When trigonal In2GaTeSe2 [P3m1] (+1.6% axial strain in the [11-20] direction) is calculated with PET-OMAD-S+D3(BJ) (machine-learned potential), the V/N is 27.6 Å3/atom.

We ran r²SCAN-L on trigonal Ga2C [P-3m1] and found that its V/N is 13.0 Å3/atom.

When WO3 [Pm-3m] is calculated with SevenNet-l3i5 (machine-learned potential), the V/N is 14.4 Å3/atom. In the lab, WO3 (P21/c) shows a volume of 13.24 Å³/atom (diffraction).

We ran vdW-DF-cx on MgRh5 [R32] and found that its V/N is 13.9 Å3/atom.

We ran r2SCAN on CdHg3ZnSe5 [Imm2] (at 2 GPa) and found that its V/N is 27.0 Å3/atom.

When cubic HfZn7 [Fm-3m] is calculated with r²SCAN+SOC, the V/N is 15.6 Å3/atom.

We ran AM05 on full-Heusler MnCo2Al (+2.4% isotropic strain within the (111) plane) and found that its V/N is 11.5 Å3/atom.

We ran HSE06 on orthorhombic TaNbAs2O10 [Amm2] and found that its V/N is 14.7 Å3/atom.